Computed values

DFT (PBE) predicts that Sc<sub>3</sub>InO<sub>6</sub> (R3) (under uniaxial strain of -2.4% in the [0001] direction) has a theoretical bandgap of 3.75 eV.

DFT-LDA gives CsTlF<sub>3</sub> (Fm-3m) an atomic volume of 20.3 Å³ per atom.

SevenNet-l3i5 (machine-learned potential) gives MnVAsSb (P3m1) a shear modulus (VRH average) of 30.15 GPa, a modulus of elasticity (Hill average) of 80.89 GPa, a second-order elastic constant C<sub>11</sub> of 104.3 GPa, a second-order elastic constant C<sub>12</sub> of 63.41 GPa, a second-order elastic constant C<sub>13</sub> of 78.35 GPa and a second-order elastic constant C<sub>33</sub> of 130.7 GPa.

DFT (r2SCAN) gives GaPO4 (I-4) a formation energy per atom of -2.31 eV per atom. When GaPO4 (trigonal, P3121) is measured, the formation enthalpy is -1413 kJ/mol.

HSE06+D3(BJ) predicts that K<sub>2</sub>CuLaCl<sub>6</sub> (Fm-3m) has a theoretical bandgap of 3.84 eV.

DFT (r2SCAN) gives HfMoCN (P3m1) (remark: doubtful) a formation energy per atom of -0.61 eV per atom.

DFT (PBE) predicts that rock-salt SnSe (Fm-3m) has an atomic volume of 28.5 Å³ per atom. Experimentally, SnSe (Fm-3m) has a volume of 27.27 Å³/atom (diffraction).

PBE+D3(BJ) gives PtS<sub>2</sub> (P-3m1) an atomic volume of 17.3 Å³ per atom. Experimentally, it has a volume of 18.26 Å³/atom (diffraction).

DFT (PBE) gives Cs2RbBr3 (I4/mmm) a conduction-band effective mass of 0.39 m₀.

DFT-LDA predicts that Ga<sub>2</sub>S<sub>2</sub>Te (I4<sub>1</sub>md) has a theoretical bandgap of 1.92 eV.

DFT (PBEsol) gives BeZnSTe (Cm) (+0.8% biaxial strain in the (001) plane) a conduction-band effective mass of 0.46 m₀.

rigid-ion Morse (force field) gives Ca<sub>4</sub>ZnO<sub>5</sub> (I4/mmm) a second-order elastic constant C<sub>44</sub> of 51.26 GPa, a Poisson's ratio from the Hill-averaged bulk and shear moduli of 0.265, a longitudinal sound velocity v<sub>l</sub> (polycrystalline) of 7.390 km s⁻¹, a polycrystalline shear wave velocity of 4.176 km s⁻¹ and a Debye temperature (elastic) of 589.6 K.